BiPd9Zn2 in P4/mmm was studied in r²SCAN (remark: metallic, and in good metals electrons carry most of the heat), where its bulk over shear modulus equals 4.34, its longitudinal sound speed equals 4.23 km/s, its transverse sound speed equals 1.78 km/s, its mean sound speed equals 2.01 km/s, its Debye temperature equals 240 K and its minimum lattice thermal conductivity equals 0.70 W/(m K).
O8Sr3Ta2 in C2/c was studied in r²SCAN, where its bulk over shear modulus equals 2.42, its longitudinal sound speed equals 4.84 km/s, its transverse sound speed equals 2.50 km/s, its mean sound speed equals 2.80 km/s, its Debye temperature equals 336 K and its minimum lattice thermal conductivity equals 0.89 W/(m K).
Within r²SCAN, AuHfNZr2 in P4/mmm (remark: metallic, and in good metals electrons carry most of the heat) is found to have a bulk over shear modulus of 2.05, a longitudinal sound speed of 5.13 km/s, a transverse sound speed of 2.79 km/s, a mean sound speed of 3.11 km/s, a Debye temperature of 358 K and a minimum lattice thermal conductivity of 0.89 W/(m K).
CdS4SnTl2 in I-42m was studied in r2SCAN+rVV10, where its bulk over shear modulus equals 2.29, its longitudinal sound speed equals 2.94 km/s, its transverse sound speed equals 1.55 km/s, its mean sound speed equals 1.73 km/s, its Debye temperature equals 175 K and its minimum lattice thermal conductivity equals 0.39 W/(m K).
NbRh2Ti in P4/mmm was studied in r²SCAN (remark: metallic, and in good metals electrons carry most of the heat), where its bulk over shear modulus equals 2.58, its longitudinal sound speed equals 5.96 km/s, its transverse sound speed equals 3.01 km/s, its mean sound speed equals 3.38 km/s, its Debye temperature equals 406 K and its minimum lattice thermal conductivity equals 1.1 W/(m K).
B7CrHo3 in Cmcm was studied in r²SCAN (remark: metallic, and in good metals electrons carry most of the heat), where its bulk over shear modulus equals 1.09, its longitudinal sound speed equals 6.82 km/s, its transverse sound speed equals 4.38 km/s, its mean sound speed equals 4.81 km/s, its Debye temperature equals 636 K and its minimum lattice thermal conductivity equals 1.7 W/(m K).
Y4AsTe3 in I4/mmm was studied in r2SCAN+rVV10 (remark: metallic, and in good metals electrons carry most of the heat), where its bulk over shear modulus equals 1.98, its longitudinal sound speed equals 4.39 km/s, its transverse sound speed equals 2.41 km/s, its mean sound speed equals 2.69 km/s, its Debye temperature equals 264 K and its minimum lattice thermal conductivity equals 0.56 W/(m K).
Within r²SCAN, Ba2In3Pt2Sn in Cm (remark: metallic, and in good metals electrons carry most of the heat) is found to have a bulk over shear modulus of 2.19, a longitudinal sound speed of 3.18 km/s, a transverse sound speed of 1.69 km/s, a mean sound speed of 1.89 km/s, a Debye temperature of 187 K and a minimum lattice thermal conductivity of 0.40 W/(m K).
AsNb2Ni in P21/m was studied in r²SCAN (remark: metallic, and in good metals electrons carry most of the heat), where its bulk over shear modulus equals 2.18, its longitudinal sound speed equals 6.20 km/s, its transverse sound speed equals 3.31 km/s, its mean sound speed equals 3.69 km/s, its Debye temperature equals 442 K and its minimum lattice thermal conductivity equals 1.2 W/(m K).
Within r²SCAN, CrMnNb2 in Fm-3m (remark: metallic, and in good metals electrons carry most of the heat) is found to have a bulk over shear modulus of 2.70, a longitudinal sound speed of 6.00 km/s, a transverse sound speed of 2.99 km/s, a mean sound speed of 3.35 km/s, a Debye temperature of 409 K and a minimum lattice thermal conductivity of 1.1 W/(m K).
Within r²SCAN, Sr4Zn in I4/mmm (remark: metallic, and in good metals electrons carry most of the heat) is found to have a bulk over shear modulus of 1.65, a longitudinal sound speed of 3.05 km/s, a transverse sound speed of 1.76 km/s, a mean sound speed of 1.96 km/s, a Debye temperature of 164 K and a minimum lattice thermal conductivity of 0.29 W/(m K).
Within r²SCAN, BiInO4 in Cmmm is found to have a bulk over shear modulus of 2.41, a longitudinal sound speed of 5.51 km/s, a transverse sound speed of 2.85 km/s, a mean sound speed of 3.19 km/s, a Debye temperature of 400 K and a minimum lattice thermal conductivity of 1.1 W/(m K).
Within r²SCAN, Ag2SSe3Y2 in Cm is found to have a bulk over shear modulus of 2.12, a longitudinal sound speed of 4.18 km/s, a transverse sound speed of 2.25 km/s, a mean sound speed of 2.51 km/s, a Debye temperature of 260 K and a minimum lattice thermal conductivity of 0.58 W/(m K).
Ca4Al6O12(SO4) (calcium sulfoaluminate) in I-4 was studied in r²SCAN, where its bulk over shear modulus equals 2.22, its longitudinal sound speed equals 6.91 km/s, its transverse sound speed equals 3.66 km/s, its mean sound speed equals 4.10 km/s, its Debye temperature equals 498 K and its minimum lattice thermal conductivity equals 1.3 W/(m K).
Within r²SCAN, HfSc3Zn8 in P3m1 (remark: metallic, and in good metals electrons carry most of the heat) is found to have a bulk over shear modulus of 1.54, a longitudinal sound speed of 5.09 km/s, a transverse sound speed of 3.00 km/s, a mean sound speed of 3.33 km/s, a Debye temperature of 390 K and a minimum lattice thermal conductivity of 0.96 W/(m K).
Cu2S3Sr2 in C2/m was studied in r²SCAN, where its bulk over shear modulus equals 1.66, its longitudinal sound speed equals 4.13 km/s, its transverse sound speed equals 2.39 km/s, its mean sound speed equals 2.65 km/s, its Debye temperature equals 280 K and its minimum lattice thermal conductivity equals 0.62 W/(m K).
Within r²SCAN, SiO2 (silica) in Cmcm is found to have a bulk over shear modulus of 2.44, a longitudinal sound speed of 10.2 km/s, a transverse sound speed of 5.23 km/s, a mean sound speed of 5.85 km/s, a Debye temperature of 669 K and a minimum lattice thermal conductivity of 1.7 W/(m K). In experiments on SiO2 (C2/c), the mean speed of sound is 5.042 km/s (measured elastic constants). In experiments on SiO2 (amorphous), the transverse speed of sound is 3.76 km/s. In experiments on SiO2 (amorphous, fused quartz), the longitudinal speed of sound is 5.96 km/s. In experiments on SiO2 (quartz, P3121), the Debye temperature is 560 K (single crystal, low-temperature limit).
SbAs (antimony arsenide) in R3m was studied in r2SCAN+rVV10, where its bulk over shear modulus equals 1.49, its longitudinal sound speed equals 3.65 km/s, its transverse sound speed equals 2.17 km/s, its mean sound speed equals 2.40 km/s, its Debye temperature equals 242 K and its minimum lattice thermal conductivity equals 0.51 W/(m K).
InSe8Zr4 in R-3m was studied in r2SCAN+rVV10 (remark: metallic, and in good metals electrons carry most of the heat), where its bulk over shear modulus equals 0.98, its longitudinal sound speed equals 3.22 km/s, its transverse sound speed equals 2.12 km/s, its mean sound speed equals 2.32 km/s, its Debye temperature equals 228 K and its minimum lattice thermal conductivity equals 0.45 W/(m K).
Al4Ge2LaPd in R-3m was studied in r²SCAN (remark: metallic, and in good metals electrons carry most of the heat), where its bulk over shear modulus equals 1.73, its longitudinal sound speed equals 5.55 km/s, its transverse sound speed equals 3.17 km/s, its mean sound speed equals 3.52 km/s, its Debye temperature equals 384 K and its minimum lattice thermal conductivity equals 0.89 W/(m K).
LaSc7 in Fm-3m was studied in r²SCAN (remark: metallic, and in good metals electrons carry most of the heat), where its bulk over shear modulus equals 1.76, its longitudinal sound speed equals 4.82 km/s, its transverse sound speed equals 2.74 km/s, its mean sound speed equals 3.05 km/s, its Debye temperature equals 305 K and its minimum lattice thermal conductivity equals 0.65 W/(m K).
Within r²SCAN, V2Pd6Cu in Fmmm (remark: metallic, and in good metals electrons carry most of the heat) is found to have a bulk over shear modulus of 2.66, a longitudinal sound speed of 5.06 km/s, a transverse sound speed of 2.53 km/s, a mean sound speed of 2.84 km/s, a Debye temperature of 348 K and a minimum lattice thermal conductivity of 0.96 W/(m K).
Sc2Sn3Zn3 in Pmmm was studied in r²SCAN (remark: metallic, and in good metals electrons carry most of the heat), where its bulk over shear modulus equals 2.50, its longitudinal sound speed equals 4.11 km/s, its transverse sound speed equals 2.10 km/s, its mean sound speed equals 2.35 km/s, its Debye temperature equals 259 K and its minimum lattice thermal conductivity equals 0.63 W/(m K).
Within r2SCAN+rVV10, PuC10O2N2H10Cl4 in P-1 is found to have a bulk over shear modulus of 3.22, a longitudinal sound speed of 3.20 km/s, a transverse sound speed of 1.50 km/s, a mean sound speed of 1.69 km/s, a Debye temperature of 217 K and a minimum lattice thermal conductivity of 0.64 W/(m K).
LaRhSi2Zn in I-4m2 was studied in r²SCAN (remark: metallic, and in good metals electrons carry most of the heat), where its bulk over shear modulus equals 1.96, its longitudinal sound speed equals 5.50 km/s, its transverse sound speed equals 3.03 km/s, its mean sound speed equals 3.38 km/s, its Debye temperature equals 385 K and its minimum lattice thermal conductivity equals 0.94 W/(m K).
Within r²SCAN, PtAgAu4 in Cmmm (remark: metallic, and in good metals electrons carry most of the heat) is found to have a bulk over shear modulus of 5.55, a longitudinal sound speed of 3.34 km/s, a transverse sound speed of 1.27 km/s, a mean sound speed of 1.45 km/s, a Debye temperature of 167 K and a minimum lattice thermal conductivity of 0.49 W/(m K).
Ba2GaPPd6 in R-3m was studied in r²SCAN (remark: metallic, and in good metals electrons carry most of the heat), where its bulk over shear modulus equals 3.67, its longitudinal sound speed equals 3.97 km/s, its transverse sound speed equals 1.78 km/s, its mean sound speed equals 2.01 km/s, its Debye temperature equals 216 K and its minimum lattice thermal conductivity equals 0.55 W/(m K).
Within r²SCAN, PbZrO3 (lead zirconate) in Imma is found to have a bulk over shear modulus of 2.14, a longitudinal sound speed of 5.70 km/s, a transverse sound speed of 3.06 km/s, a mean sound speed of 3.41 km/s, a Debye temperature of 420 K and a minimum lattice thermal conductivity of 1.1 W/(m K).
Within r2SCAN+rVV10, Br6IrNaRb2 in P-3m1 is found to have a bulk over shear modulus of 2.32, a longitudinal sound speed of 2.06 km/s, a transverse sound speed of 1.08 km/s, a mean sound speed of 1.20 km/s, a Debye temperature of 113 K and a minimum lattice thermal conductivity of 0.23 W/(m K).
GaMgPr in P-62m was studied in r²SCAN (remark: metallic, and in good metals electrons carry most of the heat), where its bulk over shear modulus equals 1.38, its longitudinal sound speed equals 4.64 km/s, its transverse sound speed equals 2.81 km/s, its mean sound speed equals 3.11 km/s, its Debye temperature equals 318 K and its minimum lattice thermal conductivity equals 0.67 W/(m K).
Within r2SCAN+rVV10, PbSe3Tl4 in I4/mcm is found to have a bulk over shear modulus of 2.12, a longitudinal sound speed of 2.62 km/s, a transverse sound speed of 1.41 km/s, a mean sound speed of 1.57 km/s, a Debye temperature of 154 K and a minimum lattice thermal conductivity of 0.33 W/(m K).
ScF3 (scandium fluoride) in Pm-3m was studied in r²SCAN, where its bulk over shear modulus equals 2.25, its longitudinal sound speed equals 7.80 km/s, its transverse sound speed equals 4.12 km/s, its mean sound speed equals 4.60 km/s, its Debye temperature equals 540 K and its minimum lattice thermal conductivity equals 1.4 W/(m K).